Simulation summary

With HSE06 hybrid DFT, we obtain for MnGeSe4 (#12) (in the unit cell of MnGeS4) a net magnetization of 0.48 μB per atom.
With LDA+U, we obtain for NiPt3O8 (#164) a CBM effective mass of 1.40 m_e.
With DFT (PBEsol), we obtain for GaSb (#63) a mass density of 6.980 g/cm3, a mean nearest-neighbor separation of 2.823 Å, a length of lattice vector a of 5.619 Å, a cell length b of 6.225 Å, a c lattice constant of 5.209 Å and a shortest interatomic distance involving Ga of 2.823 Å. Measurements on GaSb (F-43m) find a density of 5.6137 g/cm³ (single crystal, 298 K).
Calculations on Mo5RhPt2 (#156) with MACE-MPA-0 (machine-learned potential) yield a minimum optical phonon frequency ω_min at the Γ point (imaginary modes negative) of -58.88 cm⁻¹.
With WC, we obtain for ilmenite-type ZnSiO3 an average volume per atom of 9.0 Å3/atom. Experimentally, ZnSiO3 (C2/c) has a volume of 11.05 Å³/atom (diffraction).
With SevenNet-0 (machine-learned potential), we obtain for Zn4Hg3Se3Te4 (#160) ((0001) in-plane biaxial strain of -1%) a strain-induced change in total energy of 1.141 meV per atom and an avg. in-plane stress (+ = tension) of -0.618 GPa.
With BEEF-vdW, we obtain for C12H6Se6 (C2/c) (at 6 GPa) an average volume per atom of 12.4 Å3/atom. As measured, C12H6Se6 (C2/c) at ambient pressure has a volume of 16.01 Å³/atom (295 K, diffraction).
Calculations on CuWS4 (#13) (P = 6 GPa) with PET-MAD-S 1.6 (machine-learned potential) yield an average volume per atom of 16.9 Å3/atom.
Calculations on HfVS2Se2 (#164) with r²SCAN+rVV10 yield an E_f of -1.34 eV/atom.
Calculations on FeB (#187) (+1.5% uniaxial strain parallel to [1-100]) with DFT-LDA yield a near-Fermi-level density of states (DOS, window half-width ≈ 0.2 eV) of 0.445 states/eV per atom, an average vF of 3.619 10⁵ m/s, a strain-induced change in total energy of 2.116 meV per atom and a uniaxial stress (tension positive) of 5.814 GPa.
With v2-sregTM, we obtain for NbRu5Si4 (#123) a near-Fermi-level density of states (DOS, window half-width ≈ 0.2 eV) of 0.382 states/eV per atom.
Calculations on Rh3Zn2Bi (#164) with r²SCAN-L yield a near-Fermi-level density of states (DOS, window half-width ≈ 0.2 eV) of 0.508 states/eV per atom.